Computed values

Crystal	Symmetry	System	Functional	Remark	Result	expt.
WNbSi4	I41/amd	-	MACE-MPA-0 (machine-learned potential)	without LO-TO splitting	top optical phonon 402 cm-1	-
W2TaSi3	Cm	-	r2SCAN	-	volume 15 Å³/atom	-
GeSi3O8	C2	-3% uniaxial strain along [001]	LDA	-	computed band gap 4.7 eV	-
Ba2SbTaO6	P4/mmm	-	MS2	-	density of states within about 0.2 eV of the Fermi level 0.110 states/eV per atom	-
Sr2TiMnO6	P4/mmm	-	RPBE	not the ground state; doubtful	density of states within about 0.2 eV of the Fermi level 0.144 states/eV per atom; spin polarisation near the Fermi level 39.79 %	-
Ga5Al2NAs6	Cm	-	GFN1-xTB (tight binding)	doubtful	shear modulus (Hill average) 25.42 GPa; Young's modulus (Hill average) 67.16 GPa; Poisson's ratio (Hill average) 0.321; Vickers hardness (empirical estimate) 3.838 GPa; longitudinal speed of sound in a polycrystal 4.518 km/s; transverse speed of sound in a polycrystal 2.319 km/s	-
ZnHgS2	P-4m2	-	GW (G₀W₀@PBE)	-	computed smallest direct gap 1.145 eV	-
PdCo2NiSi8	C2/m	-	MACE-MPA-0 (machine-learned potential)	without LO-TO splitting	top optical phonon 352 cm-1	-
KLaZr2O6	I-42m	-	HSE06@PBE	-	computed band gap 5.6 eV	-
HfZr2CN2	P3m1	at 8 GPa	PBE	-	density of states at the Fermi level 0.306 states/eV per atom	-
cubic aluminum antimonide	-	-	optB88-vdW	-	volume 31 Å³/atom	volume = 28.86 Å³/atom (diffraction)
AuCu7O4	C2/m	-	revTPSS	-	mean electron mass 1.43 m_e	-
Zr2SeTe3	P3m1	-	optB88-vdW	-	energy of formation -0.9 eV/atom	-
Rb2PbO3	Cmc21	-1% biaxial strain in the (001) plane	PBE	-	energy relative to the unstrained cell 1.180 meV/atom; mean in-plane stress, positive in tension -0.803 GPa	-
Cu2F3	R-3c	-	PBEsol	-	density of states within about 0.2 eV of the Fermi level 0.840 states/eV per atom; spin polarisation near the Fermi level -99.06 %; largest spin moment on one atom 0.411 μB	-
ZnSiO3 (zinc metasilicate)	Imm2	-2% (010) biaxial strain	PET-OMat-S (machine-learned potential)	-	energy relative to the unstrained cell 11.95 meV/atom; mean in-plane stress, positive in tension -11.04 GPa	-
HfSSe	-	sheet, biaxially strained in plane by +0.8%	PBEsol	-	energy relative to the unstrained cell 1.303 meV/atom; mean in-plane stress, positive in tension 0.729 N/m	-
S (sulphur)	Pm-3m	-	vdW-DF-cx	doubtful	mean Fermi velocity 14.68 10⁵ m/s	-
C	-	sheet, -0.5% uniaxial strain in its plane, at right angles to a shortest lattice vector	LDA	-	lowest optical phonon at the zone centre (negative if imaginary) 893.3 cm⁻¹	-
Sc2AgGeN4	P-6m2	-	SevenNet-0 (machine-learned potential)	-	lowest optical phonon at the zone centre (negative if imaginary) 79.58 cm⁻¹	-
CuAgBr2	R3m	-	PBEsol	-	density 5.484 g/cm³; mean distance to the nearest neighbour 2.475 Å; lattice constant a 4.062 Å; lattice constant c 21.05 Å; mean distance from the Cu site to its 4 nearest neighbours 2.447 Å	-
Rb3TaNb2O9	Cm	-	LDA	-	volume 13 Å³/atom	-
Ge4ScBi3Te10	Pm	-	rev-vdW-DF2	-	energy of formation -0.3 eV/atom	-
Mn6SnGeC2	P4/mmm	+3% strain applied along the [001] axis	PBE	-	net moment 0.8 μB/atom	unstrained MnSn0.166667Ge0.166667C0.333333 (alloy, Pm-3m): saturation moment per atom = 0.144 μB (1.8 K, isothermal magnetization M(H))
FePdNiPt	P4/mmm	+2.4% (001) biaxial strain	MACE-MPA-0 (machine-learned potential)	-	energy relative to the unstrained cell 10.65 meV/atom; mean in-plane stress, positive in tension 4.824 GPa	-
Pb2GaTaN4	P4mm	-	PBEsol	-	mean electron mass 0.19 m_e	-
Pb4SSeTe2	Pm	at 0.5 GPa	PET-OMAD-S (machine-learned potential)	-	volume 36 Å³/atom	-
Ta2C (tantalum hemicarbide)	Pbcn	-	PBE	doubtful: it includes the strain energy of another functional's geometry	energy of formation -0.6 eV/atom	Ta2C (P-3m1): formation enthalpy = -51 kcal/mol (298 K)
SnCSi2O8	P3m1	-	HSE06@PBE	-	computed smallest direct gap 4.689 eV	-
GaAlO3	R-3	-	PBEsol+D3	-	computed smallest direct gap 4.090 eV	GaAlO3 (alloy, R-3c): band gap = 6.45 eV (film, XPS energy-loss onset)
InCrO3	Pna21	+2.4% (100) biaxial strain, out-of-plane dimension fixed	PBE	-	mean distance to the nearest neighbour 2.054 Å; shortest distance from In to its first shell of neighbours 2.175 Å; longest distance from In to its first shell of neighbours 2.447 Å	-
Nb2SSe3	P3m1	-	optB88-vdW	-	volume 22 Å³/atom	-